Simulation summary

1. triclinic HgZn3Cd8S2Se10 [P1]: Stillinger-Weber (force field) transverse speed of sound in a polycrystal 2.340 km/s, elastic Debye temperature 261.9 K
2. antifluorite SnMg2: PET-OMat-S (machine-learned potential) volume 26 Å³ per atom; vs measured: volume 25.80 Å³/atom (diffraction)
3. fluorite-type SrF2(111), thickness t = 10.2 Å: PW91 ionization energy 7.7 eV; vs measured: SrF2 (Fm-3m): ionisation energy 10.96 eV (printed as work function, Fermi energy plus half the gap)
4. monoclinic barium strontium titanium oxide BaSrTi2O6 [Cm]: DFT (LDA) computed band gap 1.9 eV; vs measured: Ba0.5Sr0.5TiO3 (alloy, Pm-3m): optical gap 3.2 eV (film, spin-coated at 8000 rpm on Si(100), annealed 850 C, reflectance Tauc plot)